Within PBE+D3, Mg6Zn2GaN (P4/mmm) (remark: doubtful: it includes the strain energy of another functional's geometry) is found to have a formation energy of 0.06 eV/atom.

PbMn5SeTe5 (P3m1) was studied in PBE, where its formation energy equals -0.13 eV/atom.

sodium lanthanum iridium oxide (NaLaIrO4) (I4mm, tetragonal) was studied in PBE, where its formation energy equals -1.81 eV/atom.

Within PET-MAD-S 1.6 (machine-learned potential), ordered CdS0.375Se0.625 (C2/m, monoclinic) is found to have a formation energy of -0.69 eV/atom.

Within r2SCAN, β-brass (CuZn) is found to have a formation energy of -0.10 eV/atom. As measured, it has a formation enthalpy of -23.9 kJ/mol, or -0.124 eV/atom.

hafnium molybdenum nitride (Hf2MoN3) (P-3m1, trigonal) was studied in PET-MAD-S 1.6 (machine-learned potential), where its formation energy equals -1.40 eV/atom.

Within WC, ordered ZnSe0.75Te0.25 (P3m1, trigonal) (remark: doubtful: it includes the strain energy of another functional's geometry) is found to have a formation energy of -0.50 eV/atom.

copper tin molybdenum telluride (Cu2SnMoTe6) (R3, rhombohedral) was studied in RPBE (remark: doubtful: it includes the strain energy of another functional's geometry), where its formation energy equals 0.03 eV/atom.